crystal & space group & case & lab value & theory & remark & calculated electronic band gap [eV] \\
\hline
zirconium oxide Zr3O & R-3c & +3% biaxial strain in (11-20), no Poisson relaxation & - & hybrid DFT (HSE06) & - & 0.00 \\
RbAgBr3 & I4/m & - & - & hybrid DFT (HSE06) & - & 0.00 \\
In3Ga2AlP6 & Pm & +6.75% shear strain between [010] and [100] & - & GW (G0W0 from PBEsol) & - & 1.49 \\
Pu-Pt compound PuPt & Cmcm & - & - & DFT (r2SCAN) & - & 0.00 \\
Ge3Si2C3 & Fmm2 & - & - & OFR2 & - & 0.34 \\
CoIrSb2O8 & P-1 & +1.5% biaxial strain in the (010) plane & - & DFT (PBEsol) & - & 0.00 \\
NbRe3Se6Te2 & P3m1 & - & - & HSE06+D3(BJ) & - & 0.00 \\
SnGe2SSe5 & Cm & +2.4% biaxial strain in (001), no Poisson relaxation & - & r2SCAN+D3(BJ) & - & 0.50 \\
Cr-Os compound Cr3Os & Pm-3n & - & band gap = 0 eV (A15, a metal, no gap) & M06-SX & - & 0.00 \\
face-centered cubic Au & - & under uniaxial strain of -1.2% in the [110] direction & unstrained Au (Fm-3m): band gap = 0 eV (a metal, no gap) & HSEsol & - & 0.00 \\
PdTe2Br6 & P-1 & under 8 GPa & - & optB86b-vdW & - & 0.64 \\
Sc3Pd2Hg & P4/mmm & - & - & HSE12s & - & 0.00 \\
Mg-Sc-Ni compound Mg4Sc5Ni & P4/mmm & under uniaxial strain of +2% in the [001] direction & - & hybrid DFT (HSE06) & - & 0.00 \\
Cr-Al compound CrAl3 & I4/mmm & - & - & HISS & not the ground state & 0.00 \\
Ca-La-Ir compound Ca2LaIr & Cmcm & - & - & HSE03 & - & 0.00 \\
CFN & I4mm & - & - & TASK & - & 8.21 \\